Calculated properties

[HSE06+D3(BJ)] In₃GaTeSe₃ (space group Pm, monoclinic), 2D slab, 2-layer-thick film (remark: doubtful): ionization energy = 5.64 eV
[HSE06] Ca₆PdAu₅ (010) (space group Cmmm, orthorhombic), 22.6 Å slab: work function = 2.87 eV
[LDA] Li₄Al₂GaBSe₈ (space group C2, monoclinic): electron effective mass = 0.37 electron masses
[HSE06] tetragonal sodium tetrathioantimonate (100) (space group P4̄2₁c, tetragonal), 10.6 Å slab: surface energy = 0.22 J/m²
[r2SCAN+rVV10] Hf₅Sn₄ (space group P6₃/mcm, hexagonal), Ga atom occupying a Sn lattice site (8-fold site), 1 out of 16: density of states within about 0.4 eV of the Fermi level = 0.491 states/eV per atom
[LDA] Cs2TiBr5I (space group I4mm), (100) surface, 15.3 Å film (remark: doubtful: it includes the strain energy of another functional's geometry): surface energy = 0.13 J/m²
[PET-MAD-S 1.6 (machine-learned potential)] CaScAuTe₃ (space group P2₁/m, monoclinic): volume = 28.0 Å³ per atom
[r2SCAN] Hf₂SnGeO₈ (space group Cmm2, orthorhombic), Pb atom occupying a Sn lattice site, 1 out of 4: lattice constant a = 6.676 Å, lattice constant b = 6.685 Å, lattice constant c = 6.304 Å, mean distance from the doped site to its 6 nearest neighbours = 2.152 Å, change in volume per atom = 0.954 %
[PBEsol+U] LaScVAsO8 (space group I-4m2): volume = 13.4 Å³ per atom
[HSE06] Cd3Zn4Te7 (space group P1), neutral Te vacancy (site 2 of 7), 42-atom cell, from the pure elements (remark: doubtful: it includes the strain energy of another functional's geometry): formation energy = 2.84 eV
[r2SCAN] lead hafnium oxide (space group R3̄, rhombohedral): volume = 17.4 Å³ per atom; vs experimental value: PbHfO3 (Pbam): volume = 14.10 Å³/atom (100 K, diffraction)
[r2SCAN] Fe₂PdNi₆ (space group C2/m, monoclinic) (remark: doubtful: it includes the strain energy of another functional's geometry): formation energy = -0.06 eV per atom
[PET-OMat-S (machine-learned potential)] Au4InSb3 (space group Cmmm): volume = 23.8 Å³ per atom
[r2SCAN+D3(BJ)] TaMo₃S₇Se (space group P3m1, trigonal), neutral Se vacancy, 48 atoms/cell: mean outward shift of the defect site's first shell of neighbours = -0.045 Å, largest shift of a host atom = 0.049 Å
[PBEsol] MgAgZn₂ (100) (space group I4̄m2, tetragonal), 4.1 Å slab (remark: doubtful): density of states within about 0.2 eV of the Fermi level = 0.331 states/eV per atom
[WC] MgCdZn₃Te₅ (100) (space group Imm2, orthorhombic), 8.8 Å slab: ionization energy = 5.30 eV
[r2SCAN+rVV10] ilmenite-type zinc metasilicate (space group R3̄, rhombohedral), Pt atom occupying a Zn lattice site, doped with 12.5% platinum: net spin moment of the cell = 2 μB, largest spin moment on one atom = 1.284 μB
[PET-MAD-S 1.6 (machine-learned potential)] HgGa₄Sb₄Se (space group Cm, monoclinic), S atom occupying a Sb lattice site (site 4 of 4), 1 out of 12: substitution energy = 0.02 eV
[r2SCAN-L] AgOF (010) (space group C2/m, monoclinic), 9.6 Å slab: ionization energy = 5.53 eV
[vdW-DF2] Hg₂Zn₃Se₂STe₂ (space group Cm, monoclinic): energy of mixing from Hg2Zn3Se3Te2 and Hg2Zn3S3Te2 in the Cm structure = 0.179 meV/atom
[PBEsol] Ta₂MoZn (space group P4/mmm, tetragonal), Ga atom occupying a Zn lattice site, 1 out of 8: substitution energy = -0.54 eV
[HSE06] ScCo₄Al₈ (space group I4/mmm, tetragonal), neutral antisite Co on the Al sublattice (next to 6 Al and 4 Co), 26-atom simulation cell, with respect to the elemental phases (remark: doubtful: it includes the strain energy of another functional's geometry): formation energy = 1.45 eV
[r2SCAN+SOC] In₈P₃AsSb₄ (space group Pm, monoclinic), neutral In vacancy (site 7 of 8), 32-atom simulation cell, with respect to the elemental phases (remark: doubtful: it includes the strain energy of another functional's geometry): formation energy = 3.33 eV
[rVV10] MgV2Cl6 (space group C2/m) (remark: not the ground state): lowest optical phonon at the zone centre (negative if imaginary) = 78.40 cm⁻¹